Computed values

Crystal	Space group	Case	measured	Theory	Remark	Average volume per atom [Å^3/atom]
Pb3SnTe4	P4/mmm	-	-	r2SCAN	-	34.3
tetragonal LaAgPbSb	P4/nmm	+3% biaxial strain in the (110) plane	-	PET-OMAD-S (machine-learned potential)	-	27.0
Li3Co4O4F3	I4/mmm	-2% biaxial strain in the (001) plane	-	PET-OMat-S (machine-learned potential)	-	9.2
orthorhombic Fe₃Co₅	Pmm2	+0.8% biaxial strain in the (010) plane	-	PET-OMat-S (machine-learned potential)	-	10.1
alpha-LiAlO2	R-3m	-1% biaxial strain in the (0001) plane	unstrained LiAlO2 (P41212): volume 10.52 Å³/atom (diffraction)	PBEsol	-	7.9
trigonal In₄YSc₃N₈	P3m1	-	-	revTPSS	-	15.5
B2 ScRu	Pm-3m	-3.6% uniaxial strain along [001]	unstrained ScRu (Pm-3m): volume 16.43 Å³/atom (diffraction)	MACE-MPA-0 (machine-learned potential)	-	16.3
orthorhombic Al₂TeO₆	Cmmm	-	-	MACE-MPA-0+D3(BJ) (machine-learned potential)	-	9.9
8H-SiC	-	-0.5% uniaxial strain along [1-100]	unstrained SiC (8-layer polytype, P63mc): volume 10.34 Å³/atom (diffraction)	PET-OMAD-S (machine-learned potential)	-	10.3
monoclinic ordered Mg₀.₁₂₅Zn₀.₈₇₅O	Pm	-	-	PBE	-	12.3
tetragonal PbTiO3	P4mm	-	volume 12.62 Å³/atom (298 K, diffraction)	PET-OMat-S (machine-learned potential)	doubtful: it relaxed to a cell whose proportions differ from the given one's by over 8%	14.0
trigonal Ga₃PAs₂	P3m1	-3% uniaxial strain along [1-100]	-	MACE-MPA-0 (machine-learned potential)	-	22.4